compound; symmetry; system; method; remark; volume [Å³ per atom]; lab value
BaMgBiF; P4/nmm, tetragonal; +2% (001) biaxial strain; r2SCAN; -; 27.4; -
La2O3; R-3c, rhombohedral; -; rMS-RPBEl; -; 17.8; La2O3 (Ia-3): volume = 18.62 Å³/atom (diffraction)
Sr4SbPBr2; I-4m2, tetragonal; at a pressure of 4 GPa; r2SCAN; -; 30.7; -
HfPt3S6Se2; P3m1, trigonal; -; rVV10; -; 20.9; -
BaSn2S3; I4/mmm, tetragonal; -; MS2; -; 27.7; BaSn2S3 (P21/m): volume = 26.70 Å³/atom (diffraction)
Hf4C3O; Cmmm, orthorhombic; -; r2SCAN+rVV10; -; 12.2; -
Ta2Mo; P4/mmm; -; SevenNet-l3i5 (machine-learned potential); -; 17.4; -
CaMnSi2O6; R-3; -3% uniaxial strain along [11-20]; HSE06; -; 12.7; unstrained CaMnSi2O6 (C2/c): volume = 11.65 Å³/atom (diffraction)
ZrNbAl4; F-43m, cubic; -; MACE-MPA-0 (machine-learned potential); -; 16.9; -
KAg2PS4; I-42m; -; CAM-B3LYP+SOC; -; 23.8; volume = 22.56 Å³/atom (diffraction)
HgSbO2F; P2_1/m, monoclinic; -; r2SCAN+rVV10; -; 15.8; -
Rh4As4SeS3; Cm, monoclinic; -; PBEsol; -; 16.8; -
Al2Si2O7; C2/m, monoclinic; -; TM; -; 9.8; -
beta-NaFeO2-type MgSiN2; -; ε_[100] = +1.2%, uniaxial; PBEsol; -; 10.7; -
InSb3P2As2; Cm, monoclinic; -; r2SCAN; doubtful: it relaxed to a cell whose proportions differ from the given one's by over 8%; 29.2; -
Ti3Ru; P4/mmm, tetragonal; -; SCAN; -; 15.6; -
La2CuSiAl6; P4mm; -; r2SCAN; -; 19.9; -
BaMgGa3; F222, orthorhombic; -; OFR2; -; 22.9; -
Co2PtNi; I4/mmm, tetragonal; -3% (100) biaxial strain; HISS; doubtful: the run may have ended in a false, metastable or unconverged electronic or spin state; 13.1; -
TeSe2; Cmmm; -; r2SCAN+D3(BJ); -; 29.4; -
NbPd2; Immm, orthorhombic; -; PET-OMat-S (machine-learned potential); -; 16.0; -
Mg6SO3Se2; P1, triclinic; +1% (100) biaxial strain; r2SCAN+rVV10; -; 17.4; -
PtSi4C4Sn; P3m1, trigonal; -; HSE06; -; 12.6; -
Gd6As2PSb3; C2/m, monoclinic; -; HSE12; -; 27.7; -